Simulation summary

crystal	symmetry	case	theory	remark	computed lowest direct bandgap [eV]	experiment
24R-SiC	R3m	+3.6% biaxial strain in the (0001) plane	LDA	-	2.700	unstrained SiC (3C, F-43m): smallest direct gap = 6.0 eV (298 K)
CdZn2S3	Imm2	-0.5% biaxial strain in the (100) plane	GLLB-SC	-	2.910	-
ZrTi3S8	P-4m2	-	GFN1-xTB (tight binding)	doubtful: it relaxed to a cell whose proportions differ from the given one's by over 8%	0.479	-
SnGeSi2O8	Immm, orthorhombic	-	HSE	-	4.420	-
AlScBi2O6	P4/mmm, tetragonal	-	WC	-	1.001	-
AlIn2N3	Cmc21, orthorhombic	under biaxial strain of +2.25% in the (100) plane	r²SCAN+D3(BJ)	-	0.786	-
TiSiC2	R3m, rhombohedral	under biaxial strain of +2% in the (0001) plane	r²SCAN	-	1.717	-
Ga2InYO6	P-3m1, trigonal	-	GGA-PBEsol	-	2.200	-
hexagonal CrSi2	-	+2% uniaxial deformation along [0001]	RPBE	-	0.625	unstrained CrSi2 (P6222): smallest direct gap = 0.67 eV (optical absorption)
Rb2PtC2	P-3m1	on the lattice of K2PtC2	HSE06@PBE	-	2.025	-
GaAlAsSb	P3m1	-0.8% biaxial strain in the (0001) plane	GW (G₀W₀@PBE)	-	0.848	-
Ti2O3	R-3m, rhombohedral	under 1.5 GPa	GFN1-xTB (tight binding)	doubtful: it relaxed to a cell whose proportions differ from the given one's by over 8%	0.778	-
chalcopyrite MgSiN2	I-42d	-	LDA	-	3.765	MgSiN2 (Pna21): smallest direct gap = 6.35 eV (film, optical transmittance)
CdMg3Te4	P-43m, cubic	shear strain of +2.25% between the [001] and [110] directions	GGA-PBE	-	1.703	CdMg3Te4 (alloy, F-43m): band gap = 2.8 eV (film)
AuCsSe	Cmcm, orthorhombic	under biaxial strain of +1.5% in the (001) plane	PBE0@PBE	-	3.486	-
Mg3SSeTe	P3m1, trigonal	-0.5% uniaxial deformation along [11-20]	HSE06@PBE	-	2.137	-
alpha-quartz SiO2	P3221	-0.5% biaxial strain in the (0001) plane	WC	-	6.235	unstrained SiO2 (P42/mnm): optical gap = 8.75 eV (single crystal, 290 K, optical absorption threshold)
Hf2SnPbO6	P4/mmm, tetragonal	-	HSE03	-	2.826	-
GeSi3	C2/m, monoclinic	under 2 GPa	LDA	-	0.742	-
SiSn	R3m, rhombohedral	(0001)-plane biaxial strain: -3%, cell clamped out of plane	GGA-PBE	-	0.750	-
ZnPbSe2	R3m, rhombohedral	-	LDA	-	0.935	-
Mo2SeTe3	P3m1	at 4 GPa	GW (G₀W₀@PBE)	doubtful: the step to a band edge, which was taken from another method's bands, may not hold here	1.121	-
clausthalite (PbSe)	-	under 0.5 GPa	GGA-PBEsol	doubtful: the gap is so narrow that the bands may be crossed or inverted	0.140	PbSe (rocksalt, Fm-3m) at ambient pressure: smallest direct gap = 0.29 eV (300 K, direct)
CdSn3O4	C2/m, monoclinic	-	r²SCAN	-	1.384	-